Calculated properties

Pd4Ca3As4(100) surface (space group No. 71)
functional: r2SCAN
surface energy γ: 0.88 J/m²

Sc4Ba3O9 (space group No. 166), site: Ba2
functional: an estimate of Ce³⁺'s light (PBEsol ΔSCF and a learned potential's force constants, scaled to measurement)
predicted energy of the 5d–4f luminescence of Ce³⁺: 2.47 eV

BaO3 (space group No. 41)
functional: G0W0@r2SCAN
calculated G₀W₀ quasiparticle band gap: 5.72 eV

orthorhombic barium disilicide
functional: HSE06
calculated electronic band gap: 1.25 eV
lab value: band gap = 1.3 eV (orthorhombic BaSi2 type, 300 K, indirect)

Pb3Th5(10-12) surface (space group No. 193)
functional: r2SCAN
remark: on (10−12), next to Th
r2SCAN NH3* dissociation barrier: 0.64 eV
transition-state energy ETS for dissociative adsorption of NH3 (r²SCAN): -0.366 eV

cadmium uranate (space group No. 166)
functional: r2SCAN
incompressibility: 170 GPa

Hg2MgSe2S (space group No. 36)
functional: r2SCAN+rVV10
min. optical phonon freq. (Γ point): 21 1/cm
maximum zone-center phonon frequency with LO-TO splitting: 377 1/cm

Ni7Mo6(11-26) surface (space group No. 166)
functional: r2SCAN
surface energy γ: 2.87 J/m²

Ba5Sb3 (space group P63/mcm), (0001) surface
functional: r2SCAN
remark: may be polar
surface energy γ: 0.46 J/m²

TlCa3N (space group No. 221)
functional: r2SCANh
calculated electronic band gap: 0.00 eV

ordered Mg0.5Zn0.5Te (space group No. 115)
functional: r2SCAN+rVV10
crystal density: 4.66 g cm⁻³
energy relative to the most stable decomposition products: 21 meV/atom
energy of cohesion: 2.89 eV/atom

Ag10Mg3La4 (space group No. 64)
functional: r2SCAN
formation energy per atom: -0.29 eV/atom

UDyN2 (space group No. 166)
functional: r2SCAN
crystal density: 12.09 g cm⁻³
energy relative to the most stable decomposition products: 12 meV/atom
DOS at EF: 0.38 per eV per atom

Ga5Ir2(10-1) surface (space group No. 15)
functional: r2SCAN
surface energy γ: 1.06 J/m²

In15NiTe8S16 (space group No. 8)
functional: HSEsol
V/N: 30.9 Å^3/atom

Nb2CaO4 (space group No. 57)
functional: r2SCAN
crystal density: 5.47 g cm⁻³
energy relative to the most stable decomposition products: -80 meV/atom
energy of cohesion: 6.69 eV/atom